Calculated properties

Q: What does r2SCAN with HSE06 band edges give for substitutional nitrogen on the oxygen site in silver fluorosulfate (AgSO₃F) in P2₁, no. 4 (on the 2a site, fractional coordinates 0.06, 0.27, 0.75) (remark: further charges may be stable)?
A: The zero phonon line (electron capture at charge 0) is 2.12 eV, the relaxation energy (electron capture at charge 0) is 0.92 eV, the mean phonon energy (electron capture at charge 0) is 71 meV, the classical barrier to nonradiative capture (electron capture at charge 0) is 0.40 eV, the emission peak if radiative (electron capture at charge 0) is 1.21 eV and the emission width at 300 K (electron capture at charge 0) is 0.64 eV.

Task: estimate the PBE0 result for substitutional aluminum on the hafnium site complexed with substitutional gallium on the hafnium site in HZO (HfZrO₄) in Pc, no. 7 (long-range-ordered alloy) (remark: the host may rearrange around Al_Hf–Ga_Hf(0)).
Answer: transition level above valence band (0/-2) 2.11 eV

Task: estimate the HSE06 result for substitutional boron on the aluminum site complexed with substitutional lithium on the aluminum site in wurtzite aluminum nitride (remark: shallow levels aren't counted).
Answer: lowest stable charge -2 e

Task: estimate the r²SCAN result for Zr₆ZnBi₂ in P6̄2m, no. 189.
Answer: formation energy -0.41 eV per atom

Task: estimate the r2SCAN with HSE06 band edges result for substitutional potassium on the barium site in barium zinc niobate (Ba₃ZnNb₂O₉) in P3̄m1, no. 164 (Wyckoff position 2d (1/3, 2/3, 0.34), most favorable growth conditions for the defect).
Answer: formation energy with Fermi level at valence band top (charge +1) 1.02 eV and formation energy with Fermi level at valence band top (charge -1) 2.18 eV

Task: estimate the r2SCAN+rVV10 with HSE06 band edges result for a missing selenium atom in Mg₂Cd₂TeSe₃ in C2, no. 5 (direct coordinates 0.25 0.24 0.26, Wyckoff symbol 4c) (remark: further charges may be stable).
Answer: transition level above valence band (+2/0) 1.23 eV and transition level below conduction band (+2/0) 1.15 eV

Task: estimate the r2SCAN+rVV10 with HSE06 band edges result for Se on S's site in Bi2Se2S in Pnma (in the growth that favours it most) (remark: further charges may be stable).
Answer: formation energy with Fermi level in mid gap 0.03 eV

Q: What does PBE0 give for substitutional aluminum on the silicon site complexed with substitutional yttrium on the hafnium site in hafnium silicate (HfSiO₄) in I4₁/amd, no. 141 (remark: the host may rearrange around Al_Si–Y_Hf(+1))?
A: The transition level above valence band (+1/-1) is 0.85 eV.

Task: estimate the r2SCAN with HSE06 band edges result for substitutional iron on the nickel site in lapieite (CuNiSbS₃) (remark: further charges may be stable).
Answer: transition level above valence band (+1/0) 0.65 eV and transition level below conduction band (+1/0) 0.77 eV

Task: estimate the r2SCAN+rVV10 result for the (10-10) surface of TbAl3Cl12 in P3112 (ending in 2 Cl over 2 Al, 4 Cl, 2 Cl, Tb (out of TbCl2) and 4 Cl, from the bulk band edges) (remark: 4f levels left out).
Answer: electron affinity 4.21 eV

Task: estimate the r2SCAN with HSE06 band edges result for interstitial lithium in lithium orthothioborate (Li₃BS₃) in Pnma, no. 62 (in the growth regime where the defect forms most readily) (remark: further charges may be stable).
Answer: formation energy with Fermi level in mid gap 0.97 eV

Q: What does r²SCAN give for lanthanum copper oxyselenide (LaCuOSe) in P4/nmm, no. 129?
A: The volume is 18.1 Å³ per atom.
In the lab, LaCuOSe (P4/nmm) shows a volume of 18.19 Å³/atom (diffraction).